Simulation summary

Experimentally, NbNi3 (Pmmn) has a volume of 12.32 Å³/atom (diffraction). When NbNi3 in Pmmn, No. 59 is calculated with r2SCAN+rVV10, the atomic volume is 11.9 Å³ per atom.

We ran HSE06 on Ba3SrO4 in Pm-3m, No. 221 and found that its calculated band gap Eg is 3.44 eV.

When MgCdSeS in Pmm2, No. 25 (-1.5% (001) biaxial strain) is calculated with r²SCAN (remark: without LO-TO splitting), the top zone-centre optical mode is 279 cm^-1.

As measured, ZrB2 (P6/mmm) has a volume of 10.18 Å³/atom (diffraction). When AlB2-type ZrB2 is calculated with BEEF-vdW, the atomic volume is 10.3 Å³ per atom.

We ran PET-OMat-S (machine-learned potential) on CuAgHgSnSe2Te2 in C2 (-0.8% biaxial strain in the (010) plane) and found that its atomic volume is 29.9 Å³ per atom.

We ran HSE06 on MoRuNi2 in I-4m2, No. 119 and found that its elastic Debye temperature θD is 475.9 K.

When Ba2FeO3 in Immm, No. 71 is calculated with HSE06, the net magnetization is 0.67 μB/atom.

As measured, ZnSiN2 (Pna21) has a refractive index of 2.18 (film, at 676.4 nm, in the basal plane, TM guided mode, assumed to be n_y). When chalcopyrite ZnSiN2 is calculated with GGA-PBEsol, the lowest optical phonon frequency at Γ (imaginary shown as negative) is 178.8 cm^-1, the average high-frequency dielectric constant is 5.266, the zero-frequency electronic refractive index (directional average) is 2.295 and the birefringence (ne − no) is -0.033.

We ran PET-OMAD-S+D3(BJ) (machine-learned potential) on ZrTiS4 in P-3m1, No. 164 (-0.75% (0001) biaxial strain) and found that its atomic volume is 18.4 Å³ per atom.

We ran BEEF-vdW on V3S2 in I4/mmm, No. 139 (under 3 GPa) and found that its atomic volume is 14.5 Å³ per atom.

We ran r2SCAN+SOC on VAu in P4/mmm, No. 123 and found that its N(E) within ~0.2 eV of EF is 1.146 states/eV per atom, its mean magnitude of the group velocity on the Fermi surface is 3.591 10⁵ m/s, its direction-averaged Drude plasma frequency is 5.622 eV, its Drude ħω_p (ab-plane component) is 5.920 eV, its c-axis Drude plasma frequency is 4.974 eV and its direction-averaged ρλ is 6.692 10⁻¹⁶ Ω m².

When AgCuZnGeTe4 in I-4, No. 82 (+0.75% (001) biaxial strain) is calculated with HSE06, the atomic volume is 29.3 Å³ per atom.

Experiment gives SnO2 (P42/mnm) a band gap of 3.5 eV (n-type electrode). We ran HSE06 on SnO2 in P4_2/nmc, No. 137 and found that its calculated band gap Eg is 2.72 eV.

We ran PET-OMat-S (machine-learned potential) on AuCu I (uniaxial [001] strain of -1.6%) (remark: without LO-TO splitting) and found that its top zone-centre optical mode is 188 cm^-1.

When Mo2Al in I4/mmm, No. 139 is calculated with TPSS, the E_form is -0.14 eV atom⁻¹.

We ran GGA-PBEsol on ScZrN in P-6m2 (+0.75% biaxial strain in the (11-20) plane) (remark: without LO-TO splitting) and found that its top zone-centre optical mode is 549 cm^-1.

We ran vdW-DF2 on ZrSe2I2 in C2/m (+2% biaxial strain in the (001) plane) and found that its calculated band gap Eg is 1.15 eV.

We ran rVV10 on NbN2F4 in P-1, No. 2 (remark: without LO-TO splitting) and found that its top zone-centre optical mode is 2317 cm^-1.

When BaCd2AgGe in I4mm, No. 107 is calculated with GGA-PBEsol, the elastic stiffness coefficient c33 is 89.76 GPa, the elastic stiffness coefficient c44 is 31.19 GPa, the direction-averaged Drude plasma frequency is 4.605 eV, the Drude ħω_p (ab-plane component) is 4.250 eV, the c-axis Drude plasma frequency is 5.243 eV and the direction-averaged ρλ is 17.79 10⁻¹⁶ Ω m².

When Li2AuSi in F-43m (on the lattice of Li2AuGe) is calculated with GGA-PBEsol, the room-temperature resistivity is 13.2 μΩ-cm.

We ran HSE06 on Co3PdC in Pm-3m, No. 221 (remark: without LO-TO splitting) and found that its top zone-centre optical mode is 700 cm^-1.

When wurtzite ZnTe (sheared by +3.6% between the [1-100] and [11-20] axes) is calculated with r²SCAN, the ⟨dNN⟩ is 2.635 Å, the distance from zinc to the closest atom in its first coordination shell is 2.635 Å and the distance from Zn to its farthest first-shell neighbor is 2.659 Å.

We ran PET-MAD-S 1.6 (machine-learned potential) on WC-type TaN ((10-10) biaxial strain, ε∥ = +1.5%, ε⊥ = 0) (remark: without LO-TO splitting) and found that its top zone-centre optical mode is 478 cm^-1.

Measurements on Ta3N5 (orthorhombic Ta3N5, Cmcm) find a highest zone-centre phonon of 910 cm⁻¹ (film, 300 K, Raman spectroscopy). We ran r²SCAN on anosovite-type Ta3N5 (+2.25% (010) biaxial strain) (remark: without LO-TO splitting) and found that its top zone-centre optical mode is 877 cm^-1.